monoclinic CaY2Te4 (P2/m, monoclinic) | DFT-HSE06 | computed least direct gap 1.23 eV | computed band gap with spin-orbit coupling 0.92 eV
monoclinic GeI2Br (C2/m, monoclinic) | r2SCAN+rVV10 | computed least direct gap 2.34 eV
Sr2Ge (Fm-3m), no spin | B3LYP | computed least direct gap 1.35 eV | density 3.58 g/cm³
CuGa2AsTe2 (I-4m2) | DFT-HSE06 | computed least direct gap 0.87 eV | computed band gap with spin-orbit coupling 0.68 eV
orthorhombic ZnAs (zinc monoarsenide) (Pbca, orthorhombic) | DFT-HSE06 | computed least direct gap 1.37 eV
rhombohedral Bi6WO12 (R-3, rhombohedral) | DFT-HSE06 | computed least direct gap 3.61 eV
tetragonal AgAlGeSe4 (I-4, tetragonal) | r2SCAN+rVV10 | computed least direct gap 1.95 eV
V2O5 (Pnma) | DFT-HSE06 | computed least direct gap 3.78 eV; vs experiment: V2O5 (Pmmn): smallest direct gap = 2.3 eV (powder, diffuse reflectance)
Na3NbO4 (C2/m) | DFT-HSE06 | computed least direct gap 5.67 eV
RuSn (P213) | DFT-HSE06 | computed least direct gap 0.54 eV
tetragonal Cu3TaS4 (copper tantalum sulfide) (I-42m, tetragonal) | DFT-HSE06 | computed least direct gap 1.75 eV | computed band gap with spin-orbit coupling 1.52 eV; vs experiment: Cu3TaS4 (P-43m): band gap = 2.75 eV (powder, optical measurement)
hexagonal BaMg2In6O12 (P-6, hexagonal) | DFT-HSE06 | computed least direct gap 3.37 eV | computed band gap with spin-orbit coupling 3.37 eV | density 6.78 g/cm³ | energy above competing phases 102 meV/atom
monoclinic MgSbO2Cl (P2_1/m, monoclinic) | DFT-HSE06 | computed least direct gap 4.74 eV
orthorhombic Ca5Ge2As6 (Pbam, orthorhombic) | DFT-HSE06 | computed least direct gap 0.52 eV | computed band gap with spin-orbit coupling 0.45 eV
orthorhombic SrPbO3 (strontium plumbate) (Imma, orthorhombic) | DFT-HSE06 | computed least direct gap 1.12 eV; vs experiment: SrPbO3 (Pnma): band gap = 1.76 eV (optical)
chalcopyrite cadmium germanium arsenide (I-42d, tetragonal) | DFT-HSE06 | computed least direct gap 0.44 eV | computed band gap with spin-orbit coupling 0.38 eV; vs experiment: band gap = 0.53 eV (0 K), band gap = 0.53 eV
rhombohedral Ca6ScCr(BO3)6 (R-3, rhombohedral) | DFT-HSE06 | computed least direct gap 5.47 eV | density 3.26 g/cm³ | energy above competing phases 27 meV/atom
PbSb2O6-type strontium metaantimonate | DFT-HSE06 | computed least direct gap 5.06 eV | computed band gap with spin-orbit coupling 4.83 eV; vs experiment: band gap = 5.0 eV (powder, optical)
tetragonal FeCrTeO6 (P4_2nm, tetragonal) | DFT-HSE06 | computed least direct gap 2.82 eV
orthorhombic CsAgCO3 (Ibca, orthorhombic) | DFT-HSE06 | computed least direct gap 4.03 eV | computed band gap with spin-orbit coupling 4.02 eV
triclinic Ba6Mg11F34 (P-1, triclinic) | DFT-HSE06 | computed least direct gap 9.04 eV
tetragonal zircon bismuth vanadate | DFT-HSE06 | computed least direct gap 3.87 eV | density 6.28 g/cm³ | energy above competing phases -62 meV/atom; vs experiment: density = 6.25 g/cm³ (dreyerite, X-ray)
orthorhombic Zn2GaO2N (Cmc2_1, orthorhombic) | DFT-HSE06 | computed least direct gap 2.39 eV
rock-salt germanium telluride | DFT-HSE06 | computed least direct gap 0.54 eV | computed band gap with spin-orbit coupling 0.39 eV; vs experiment: GeTe (R3m): optical gap = 0.8 eV (crystalline, approximate absorption edge, probably Burstein-shifted above the true gap)
tetragonal LiAlSe2 (lithium aluminum selenide) (I-42d, tetragonal) | DFT-HSE06 | computed least direct gap 3.97 eV; vs experiment: LiAlSe2 (Pna21): band gap = 3.6 eV (powder, optical band gap)
monoclinic GdCl3 (gadolinium chloride) (C2/m, monoclinic) | DFT-HSE06 | computed least direct gap 6.03 eV
monoclinic MnSnI4 (P2/c, monoclinic) | DFT-HSE06 | computed least direct gap 2.94 eV
orthorhombic bismuth metasilicate (Cmc2_1, orthorhombic) | DFT-HSE06 | computed least direct gap 4.02 eV | computed band gap with spin-orbit coupling 3.68 eV
orthorhombic InGa2N3 (Cmc2_1, orthorhombic) | DFT-HSE06 | computed least direct gap 2.19 eV | computed band gap with spin-orbit coupling 2.19 eV | density 6.52 g/cm³ | energy above competing phases 38 meV/atom
tetragonal NaZnAs (P4/nmm, tetragonal) | r2SCANh | computed least direct gap 1.44 eV | computed band gap with spin-orbit coupling 1.35 eV | density 4.48 g/cm³ | energy above competing phases -97 meV/atom
monoclinic Ag2HgGeSeS3 (Cm, monoclinic) | DFT-HSE06 | computed least direct gap 1.06 eV | computed band gap with spin-orbit coupling 1.05 eV | density 5.71 g/cm³ | energy above competing phases 14 meV/atom
tetragonal LiAgIn2Te4 (I-4, tetragonal) | HSE06+D3 | computed least direct gap 1.86 eV | computed band gap with spin-orbit coupling 1.58 eV | density 5.63 g/cm³ | energy above competing phases -2 meV/atom